Computed values

* Hf$_2$Ni$_2$GeSi$_3$ in Pm, No. 6, uniaxially strained by -2% along [100]: GGA-PBE unit-cell parameter a 5.417 angstrom, lattice parameter b 3.729 angstrom, cell parameter along the c axis 6.465 angstrom, calculated density 8.027 g/cm^3, average nearest-neighbor distance 2.423 angstrom, smallest first-neighbour distance of silicon 2.312 angstrom
* CuAsTe2 in P-4m2: GGA-PBEsol unit-cell parameter a 4.659 angstrom, cell parameter along the c axis 5.102 angstrom, calculated density 5.903 g/cm^3, average nearest-neighbor distance 2.620 angstrom
* CaBe$_3$Co in Cmcm, No. 63: GGA-PBE unit-cell parameter a 5.751 angstrom, lattice parameter b 8.495 angstrom, cell parameter along the c axis 5.456 angstrom
* MoSSe in P-6m2, +2% biaxial strain in the (0001) plane: PBE+D3(BJ) unit-cell parameter a 3.275 angstrom, cell parameter along the c axis 12.31 angstrom, calculated density 6.013 g/cm^3, average nearest-neighbor distance 2.478 angstrom, smallest first-neighbour distance of selenium 2.527 angstrom, d$_{max}$ from Se to its first coordination shell 2.527 angstrom
* SmVC2 in P63/mmc, #194: GGA-PBE unit-cell parameter a 3.413 angstrom, cell parameter along the c axis 10.14 angstrom
* AgTaO$_3$ in R-3c, No. 167, uniaxially strained by -1.5% along [0001]: GGA-PBEsol unit-cell parameter a 5.508 angstrom, cell parameter along the c axis 13.61 angstrom, calculated density 9.382 g/cm^3, average nearest-neighbor distance 2.067 angstrom, smallest first-neighbour distance of tantalum 1.990 angstrom, d$_{max}$ from Ta to its first coordination shell 1.990 angstrom [measured: unstrained AgTaO3 (perovskite type): density = 9.244 g/cm³ (X-ray cell volume)]
* AuGaSTe in R3m, No. 160: PBE+D3(BJ) unit-cell parameter a 4.192 angstrom, cell parameter along the c axis 20.07 angstrom, calculated density 6.953 g/cm^3, average nearest-neighbor distance 2.407 angstrom, smallest first-neighbour distance of gallium 2.246 angstrom, d$_{max}$ from Ga to its first coordination shell 2.246 angstrom
* PdNi3 in Fm-3m: GGA-PBEsol unit-cell parameter a 5.718 angstrom, calculated density 10.04 g/cm^3, average nearest-neighbor distance 2.476 angstrom, smallest first-neighbour distance of nickel 2.476 angstrom, d$_{max}$ from Ni to its first coordination shell 2.476 angstrom
* W$_4$S$_3$Se$_4$Te in Cm, No. 8, uniaxially strained by -0.8% along [010]: r2SCAN+D3(BJ) unit-cell parameter a 26.82 angstrom, lattice parameter b 3.251 angstrom, cell parameter along the c axis 5.673 angstrom, calculated density 8.753 g/cm^3, average nearest-neighbor distance 2.472 angstrom, smallest first-neighbour distance of tellurium 2.695 angstrom
* InGa$_2$P$_2$As in Imm2, No. 44: GGA-PBE unit-cell parameter a 4.032 angstrom, lattice parameter b 12.18 angstrom, cell parameter along the c axis 5.743 angstrom, calculated density 4.606 g/cm^3, average nearest-neighbor distance 2.435 angstrom
* 1T-TaS$_2$, pressure: 2 GPa: PBE+D3(BJ) unit-cell parameter a 3.303 angstrom, cell parameter along the c axis 5.651 angstrom, calculated density 7.621 g/cm^3, average nearest-neighbor distance 2.458 angstrom, smallest first-neighbour distance of sulfur 2.458 angstrom, d$_{max}$ from S to its first coordination shell 2.458 angstrom [measured: TaS2 (1s, P-3m1) at ambient pressure: density = 7.16 g/cm³ (x-ray); TaS2 (octahedral coordination, P-3m1) at ambient pressure: a = 3.36, c = 5.9 Å]
* MnTe in P6$_3$/mmc, No. 194, pressure: 4 GPa: GGA-PBEsol unit-cell parameter a 3.838 angstrom, cell parameter along the c axis 5.970 angstrom, calculated density 7.962 g/cm^3, average nearest-neighbor distance 2.671 angstrom, smallest first-neighbour distance of manganese 2.671 angstrom, d$_{max}$ from Mn to its first coordination shell 2.985 angstrom [measured: MnTe (P63/mmc) at ambient pressure: a = 4.116, c = 6.661 Å (polycrystal, 4 K, neutron powder diffraction); MnTe (hexagonal, P63/mmc) at ambient pressure: density = 6 g/cm³ (298 K)]